Ba$_{2}$H$_{3}$NO$_{6}$ (#189) (+2.4% biaxial strain in the (0001) plane) was studied in SevenNet-0 (machine-learned potential), where its volume equals 14.3 Å^3/atom. In the lab, unstrained Ba2H3NO6 (P-62m) shows a volume of 13.09 Å³/atom (150 K, diffraction).
Within DFT-r2SCAN, Cs$_{2}$MnSe$_{2}$ (#72) (on the lattice of Cs2MnTe2) is found to have a mean nearest-neighbor separation of 3.095 Å and a Se-site bond length averaged over the 2 nearest neighbours of 2.639 Å.